{"formula": "YNiGe3", "sg": "Cmmm", "xc": "vdW-DF3-opt2", "formation energy [eV per atom]": -0.6}
{"formula": "rock-salt PbTe", "sg": "Fm-3m", "xc": "PET-OMAD, Reuss's bound at 300 K, on a structure that the potential relaxed and DFT didn't", "B0 [GPa]": 38, "experiment": "bulk modulus = 41 GPa (rock-salt)"}
{"formula": "chalcopyrite AgGaTe2", "xc": "vdW-DF-cx", "formation energy [eV per atom]": -0.2, "experiment": "formation enthalpy = -119.6 kJ/mol, or -0.3099 eV/atom (298 K, EMF)"}
{"formula": "AuIn2", "sg": "Fm-3m", "xc": "r2SCAN+D3", "P-wave velocity [km s⁻¹]": 3.23, "vT [km s⁻¹]": 1.52, "θD [K]": 178, "experiment": "Debye temperature = 187 K (CaF2 type, calorimetric, from 1.4-4.2 K heat capacity, low-temperature calorimetry)"}
{"formula": "NaCl-type STh", "xc": "GGA-PBE", "unit cell dimension a [angstrom]": 5.716, "experiment": "a = 5.683 Å (NaCl type, single crystal, X-ray diffraction)"}
{"formula": "rock salt HK", "case": "at the r²SCAN equilibrium geometry", "xc": "RPA", "formation energy [eV per atom]": -0.3, "experiment": "formation enthalpy = -56 kJ/mol (rock salt, 298 K)"}
{"formula": "alpha-NbO2", "sg": "I41/a", "xc": "LAK", "rigidity modulus μ of the isotropic aggregate [GPa]": 89.6, "Young's modulus (isotropic average) [GPa]": 236, "isotropic Poisson's ratio": 0.320, "single-crystal elastic constant C11 [GPa]": 368, "single-crystal elastic constant C12 [GPa]": 127, "single-crystal elastic constant C13 [GPa]": 154, "experiment": "shear modulus = 97.19 GPa (tetragonal, 296 K, Hill average from single-crystal constants, ultrasonic pulse), Poisson's ratio = 0.319 (tetragonal, 296 K, Hill average from single-crystal constants, ultrasonic pulse), C11 = 433 GPa (295 K, ultrasonic velocities), C12 = 93 GPa (single crystal, 293 K), C13 = 173 GPa (295 K, ultrasonic velocities)"}
{"formula": "spinel Co3O4", "xc": "BLYP", "formation energy [eV per atom]": -1.2, "experiment": "formation enthalpy = -892 kJ/mol, or -1.32 eV/atom (298 K, thermochemical tables)"}
{"formula": "PtS", "sg": "P42/mmc", "xc": "RPBE", "formation energy [eV per atom]": -0.4, "experiment": "formation enthalpy = -81.6 kJ/mol (cooperite)"}
{"formula": "BaH2", "sg": "Pnma", "xc": "r2SCAN+D3", "formation energy [eV per atom]": -0.7, "experiment": "formation enthalpy = -177 kJ/mol (298 K)"}
{"formula": "AlO3Sc perovskite", "xc": "BLYP", "computed band gap [eV]": 4.6}
{"formula": "CeP12Ru4", "sg": "Im-3, #204", "xc": "optB88-vdW", "mean atomic volume [Å3/atom]": 16}
{"formula": "AgI3O9Pd", "sg": "P-1, #2", "xc": "r2SCANh", "formation energy [eV per atom]": -0.3}
{"formula": "C14 TiCr2", "sg": "P63/mmc", "xc": "GGA-PBEsol", "rigidity modulus μ of the isotropic aggregate [GPa]": 75.9, "Young's modulus (isotropic average) [GPa]": 204, "isotropic Poisson's ratio": 0.341, "single-crystal elastic constant C11 [GPa]": 338, "single-crystal elastic constant C12 [GPa]": 152, "single-crystal elastic constant C13 [GPa]": 159}
{"formula": "scheelite-type O4PbW", "xc": "vdW-DF-cx", "unit cell dimension a [angstrom]": 5.466, "length of lattice vector c [angstrom]": 11.991, "experiment": "a = 5.463, c = 12.055 Å (stolzite)"}
{"formula": "C15 Al2Sc", "sg": "Fd-3m, #227", "xc": "rev-vdW-DF2", "mean atomic volume [Å3/atom]": 18}
{"formula": "tetragonal BFe2", "sg": "I4/mcm, #140", "xc": "GGA-PBE", "mean atomic volume [Å3/atom]": 9, "experiment": "volume = 9.24 Å³/atom (diffraction)"}
{"formula": "CdCl2-type Cl2Mn", "xc": "revTPSS", "mean atomic volume [Å3/atom]": 29}
{"formula": "SnF4", "sg": "I4/mmm", "xc": "HSE", "formation energy [eV per atom]": -2.5, "experiment": "formation enthalpy = -1188 kJ/mol (298.15 K)"}
{"formula": "rock-salt EuTe", "sg": "Fm-3m", "xc": "r²SCAN", "mean atomic volume [Å3/atom]": 35, "experiment": "volume = 35.68 Å³/atom (diffraction)"}
{"formula": "alpha-AsMn", "xc": "revPBE+D3", "unit cell dimension a [angstrom]": 3.590, "length of lattice vector c [angstrom]": 5.300, "experiment": "a = 3.71, c = 5.69 Å (NiAs type)"}
{"formula": "Co3Nb", "sg": "P63mc, #186", "xc": "B3LYP", "net magnetization [μ_B/atom]": 1.2, "experiment": "Co3Nb (C15, Fd-3m): saturation moment per atom = 0.128 μB"}
{"formula": "spinel Sn3N4", "sg": "Fd-3m", "xc": "r2SCAN+D3", "B0 [GPa]": 193, "experiment": "bulk modulus = 149 GPa (γ, spinel, equation of state)"}
{"formula": "IrS2", "sg": "Pnma, #62", "xc": "BLYP", "formation energy [eV per atom]": -0.4, "experiment": "formation enthalpy = -34.6 kcal/mol (298 K)"}
{"formula": "Cu3N", "sg": "Pm-3m", "xc": "MS2", "computed band gap [eV]": 0.1, "experiment": "band gap = 1.75 eV"}
{"formula": "CeP2S7Tl2", "sg": "P21/c, #14", "xc": "LDA", "formation energy [eV per atom]": -0.7}
{"formula": "CaB3O3(OH)5·4H2O", "sg": "P21/c", "xc": "revPBE", "remark": "it relaxed far from the starting structure", "mean atomic volume [Å3/atom]": 9}
{"formula": "CdNa2S4Sn", "sg": "C2, #5", "xc": "HSE06, corrected for spin-orbit coupling", "computed direct gap Eg^dir [eV]": 3.06}
{"formula": "CsMnBr3", "sg": "P63/mmc", "xc": "rev-vdW-DF2", "B0 [GPa]": 17}
{"formula": "gamma-Ni2O4Si", "xc": "PBE0", "B0 [GPa]": 225, "experiment": "bulk modulus = 233 GPa (ringwoodite (spinel), anhydrous, from compression, K' fixed at 4.8)"}
{"formula": "zinc-blende HgSe", "sg": "F-43m", "xc": "MS2", "formation energy [eV per atom]": -0.2, "experiment": "formation enthalpy = -10.4 kcal/mol (298 K)"}
{"formula": "YAB (YAl3(BO3)4)", "sg": "R32", "xc": "HSE", "unit cell dimension a [angstrom]": 9.270, "length of lattice vector c [angstrom]": 7.234, "experiment": "a = 9.295 Å"}